Computed values

PET-MAD-S 1.6 (machine-learned potential) predicts that Pt3Al7 (Im-3m, cubic) has a volume per atom of 17 Å^3/atom.
MACE-MPA-0 (machine-learned potential) gives Fe5ZnO8 (F-43m, cubic) (+0.5% uniaxial strain parallel to [111]) (remark: not the ground state) a volume per atom of 12 Å^3/atom.
DFT-PBE gives Ca3BaS (Pm-3m, cubic) a volume per atom of 39 Å^3/atom.
rev-vdW-DF2 predicts that SnGe4STe4 (R3m, rhombohedral) ((11-20) plane strained biaxially by -0.75%) has a volume per atom of 27 Å^3/atom.
SevenNet-l3i5 (machine-learned potential) predicts that MgZnO2 (P3m1, trigonal) (ordering with P3m1 symmetry, 17% of pairs unlike) has a volume per atom of 12 Å^3/atom.
DFT-PBEsol predicts that RuIr2NbO8 (Imm2, orthorhombic) has a volume per atom of 11 Å^3/atom.
PBE+D3(BJ) predicts that In3GaTe2Se2 (P3m1) (+1% biaxial strain in the (0001) plane) has a volume per atom of 31 Å^3/atom.
PET-OMat-S (machine-learned potential) predicts that NaVO2 (C2/m) (+2.4% biaxial strain in the (100) plane) has a volume per atom of 11 Å^3/atom.
PET-OMat-S+D3(BJ) (machine-learned potential) predicts that AlB3P4 (Imm2, orthorhombic) has a volume per atom of 18 Å^3/atom.
DFT-PBE predicts that Ta3Nb3C2N4 (Pm, monoclinic) ((010) plane strained biaxially by -1%) has a volume per atom of 12 Å^3/atom.
DFT-PBE predicts that Sr2NbTiO6 (P4/mmm) has a volume per atom of 13 Å^3/atom.
DFT-PBEsol predicts that Zr3C2N (P6322, hexagonal) has a volume per atom of 12 Å^3/atom.
PET-OMat-S (machine-learned potential) gives Co4GeSi3 (Pm) (at 16 GPa) a volume per atom of 11 Å^3/atom.
rigid-ion Morse (force field) gives MgZnSn2O6 (R3) a volume per atom of 11 Å^3/atom.
DFT-PBEsol gives Ag (Fm-3m) a volume per atom of 17 Å^3/atom. As measured, it has a volume of 17.05 Å³/atom (293 K, diffraction).
PET-OMAD-S (machine-learned potential) predicts that TaNbTe5 (Pm, monoclinic) has a volume per atom of 35 Å^3/atom.
DFT-PBEsol gives WCr3O8 (Cmmm, orthorhombic) ((001) plane strained biaxially by +0.8%) a volume per atom of 10 Å^3/atom.
DFT-PBEsol gives Cr2Se3 (R-3, rhombohedral) (+0.75% uniaxial strain parallel to [0001]) a volume per atom of 18 Å^3/atom. As measured, unstrained Cr2Se3 (R-3) has a volume of 19.49 Å³/atom (diffraction).
PET-MAD-S 1.6 (machine-learned potential) predicts that KAg2PS4 (I-42m, tetragonal) has a volume per atom of 23 Å^3/atom. In experiments on it, the volume is 22.56 Å³/atom (diffraction).
DFT-PBEsol gives Sc3YB2N6 (Cm, monoclinic) ((100) plane strained biaxially by -3%) a volume per atom of 14 Å^3/atom.
PET-OMAD-S+D3(BJ) (machine-learned potential) gives La3Ti2N3O4 (I-4m2, tetragonal) (-0.5% uniaxial strain parallel to [001]) a volume per atom of 13 Å^3/atom.
GFN1-xTB (tight binding) predicts that SiGe (Cm) (-3% uniaxial strain along [100]) has a volume per atom of 24 Å^3/atom.
PET-OMat-S (machine-learned potential) predicts that Na2Br3 (R-3c) (remark: doubtful: it relaxed to a cell whose proportions differ from the given one's by over 8%) has a volume per atom of 31 Å^3/atom.
EAM (force field) predicts that Fe6PtNi (P4/mmm, tetragonal) ((001) plane strained biaxially by -1%) (remark: doubtful: it relaxed to a cell whose proportions differ from the given one's by over 8%) has a volume per atom of 11 Å^3/atom.
PBE+D3(BJ) gives CuPt-ordered GaAlAs2 (R3m, rhombohedral) (-1.5% uniaxial strain parallel to [1-100]) a volume per atom of 23 Å^3/atom.
SevenNet-l3i5 (machine-learned potential) gives InP (R-3m) a volume per atom of 27 Å^3/atom. As measured, InP (F-43m) has a volume of 25.27 Å³/atom (diffraction).
DFT-PBE predicts that MgCuPBr (P4/mmm) has a volume per atom of 19 Å^3/atom.
PET-OMAD-S+D3(BJ) (machine-learned potential) gives Cd4Zn2S3Se3 (P3m1) a volume per atom of 24 Å^3/atom.
rev-vdW-DF2 predicts that ZrSiO4 (Cmmm, orthorhombic) has a volume per atom of 10 Å^3/atom. As measured, ZrSiO4 (I41/amd) has a volume of 10.88 Å³/atom (diffraction).
PBE+U gives Na2AgFeO3 (P21/c, monoclinic) a volume per atom of 15 Å^3/atom.
PET-MAD-S 1.6 (machine-learned potential) predicts that SnSi3C2Ge2 (P3m1, trigonal) has a volume per atom of 16 Å^3/atom.
DFT-PBE gives Ga2SbB3N6 (P3m1) a volume per atom of 10 Å^3/atom.